We ran MACE-MPA-0 (machine-learned potential) on Ru3NbO8 (#148) (uniaxially strained by -2.4% along [1-100]) and found that its V/N is 10.3 Å3/atom.
When Pb8S3Se5 (#6) is calculated with MACE-MPA-0 (machine-learned potential), the V/N is 29.2 Å3/atom.
We ran PET-MAD-S 1.6 (machine-learned potential) on Li2RhIn (F-43m) and found that its V/N is 15.3 Å3/atom.
When Al12MoWTi2 (#139) is calculated with EAM (force field) (remark: doubtful: it relaxed to a cell whose proportions differ from the given one's by over 8%), the V/N is 16.9 Å3/atom.
When NbTa3 (#225) is calculated with DFT (r2SCAN), the V/N is 18.1 Å3/atom.
When InAl3N3As (P3m1) is calculated with PET-MAD-S 1.6 (machine-learned potential), the V/N is 14.2 Å3/atom.
When Mo3WC4 (#194) (+2.4% equibiaxial strain in (0001)) is calculated with PET-OMAD-S (machine-learned potential), the V/N is 10.6 Å3/atom.
When SiSe2 (Ibam) (+1.5% biaxial strain in the (100) plane) is calculated with PBE+D3(BJ), the V/N is 27.6 Å3/atom. In experiments on unstrained SiSe2 (Ibam), the volume is 28.28 Å³/atom (diffraction).
When orthorhombic SiS2 (Ibam) is calculated with r2SCAN+D4, the V/N is 24.6 Å3/atom. Experimentally, it has a volume of 24.65 Å³/atom (diffraction).
When MgZnO2 (P3m1) (-2.4% uniaxial strain along [11-20]) is calculated with DFT-PBE, the V/N is 12.2 Å3/atom.
We ran DFT (r2SCAN) on strontium diazenide (#139) and found that its V/N is 15.2 Å3/atom.
We ran DFT-PBEsol on NiMo2 (#164) and found that its V/N is 13.9 Å3/atom.
We ran DFT-PBEsol on Pd4GeSi (C2/m) and found that its V/N is 15.6 Å3/atom.
We ran PBE+U on VLiF4 (#14) and found that its V/N is 11.6 Å3/atom.
We ran DFT-PBE on phenacite-type germanium(IV) nitride (uniaxially strained by -0.8% along [0001]) and found that its V/N is 12.7 Å3/atom.
We ran DFT-PBEsol on Cd2SeTe (R3m) and found that its V/N is 31.2 Å3/atom.